First-principles data

TiMg2SiO6 in R-3, R-3 ordering, 100% unlike pairs by HSE → calculated band gap E_g 5.0 eV
AlGaAu6F12 in R-3m by HSE06@PBE → calculated band gap E_g 1.1 eV
RbVO2 in P4/mmm by SCAN → calculated band gap E_g 0.0 eV
CdGeAs4P2 in P-6m2 by LAK → calculated band gap E_g 0.0 eV
HfY2SiO7 in Cm, ε_[001] = -0.5%, uniaxial by PBE0@PBE → calculated band gap E_g 7.2 eV
AlGa4In3S8 in P3m1, lattice parameters set to In3Ga4AlSe8 values by HSE06@PBE → calculated band gap E_g 1.3 eV
GaScO3 in Cm by GGA-PBEsol → calculated band gap E_g 2.7 eV
Sn3SiO8 in Cmmm by GLLB-SC → calculated band gap E_g 3.1 eV
MoWS4 in P-6m2, +2% equibiaxial strain in (0001), other strain components zero by GW (G₀W₀@LDA) → calculated band gap E_g 1.1 eV [lab value: unstrained MoWS4 (alloy, P63/mmc): band gap 1.4 eV (photoluminescence at ambient conditions)]
Ga2B2PSb3 in R3m by GGA-PBEsol → calculated band gap E_g 0.0 eV
CaCu5-type LaCo5 in P6/mmm, -1% biaxial strain in the (0001) plane by vdW-DF2 → calculated band gap E_g 0.0 eV
Zn3MgO4 in Pm by mBJ → calculated band gap E_g 3.1 eV [lab value: Mg0.25Zn0.75O (alloy, wurtzite, P63mc): band gap 3.8 eV (film, 300 K, optical absorption)]